Simulation summary

Formula, Symmetry, Functional, Result, observed
TaN, P6/mmm, DFT (PBE), volume per atom 12 A^3/atom, volume 11.28 Å³/atom (diffraction)
beta-Ag₂HgI₄, -, r2SCAN+rVV10, magnetization M 0.0 Bohr magnetons per atom, -
Li₂CuMnBr₆, P1, r2SCAN+U, volume per atom 24 A^3/atom, -
Rb₂FeBr₅, P4/mmm, r2SCAN+rVV10, volume per atom 34 A^3/atom, -